First-principles data

With DFT-r2SCAN, we obtain for Sr3UO6 [R3] a calculated band gap of 2.55 eV.
With DD-r2SCANH with spin-orbit coupling, we obtain for K3InP2 [Ibam, No. 72] a calculated band gap of 2.10 eV.
With DFT-PBEsol, we obtain for HBO2 [P2_12_12_1, No. 19] a calculated band gap of 7.05 eV.
With G0W0 with spin-orbit coupling, we obtain for Bi(TeO3)F [P2_1/c, No. 14] a calculated band gap of 4.63 eV.
Calculations on NdZnAsO [P4/nmm, No. 129] with DFT-HSE06 (remark: 4f levels left out) yield a calculated band gap of 1.50 eV. Experiment gives it a band gap of 1.9 eV (optical).
Calculations on KI3Cl2 [P21/m] with DFT-r2SCAN yield a calculated band gap of 1.94 eV.
Calculations on VO2F [Cc, No. 9] with DFT-HSE06 yield a calculated band gap of 3.31 eV.
With PBE0, we obtain for LiAlF4 [Cccm] a calculated band gap of 10.58 eV.
Calculations on alpha-HgS with DFT-HSE06 yield a calculated band gap of 2.21 eV. In the lab, it shows a band gap of 2.0 eV (red form).
With DFT-HSE06, we obtain for MgSnN2 [Pmc21] a calculated band gap of 2.17 eV. Experiment gives MgSnN2 (alloy, Fm-3m) a band gap of 2.3 eV.
Calculations on Na2BaUOS4 [P4/mmm, No. 123] with DFT-HSE06 yield a calculated band gap of 1.14 eV.
With DFT-HSE06, we obtain for CsAlO2 [Fd-3m] a calculated band gap of 6.14 eV.